Simulation summary

Calculations on Mo1 Nb3 Ru4 in P4/mmm, #123 with GGA-PBEsol (remark: without LO-TO splitting) yield a top zone-centre optical mode of 193 cm⁻¹.
When Hf1 S2 (P-3m1) is measured, the highest zone-centre phonon is 336 cm⁻¹ (single crystal, Raman scattering). With GGA-PBEsol, we obtain for Hf1 S2 in Pbca, #61 (remark: without LO-TO splitting) a top zone-centre optical mode of 392 cm⁻¹.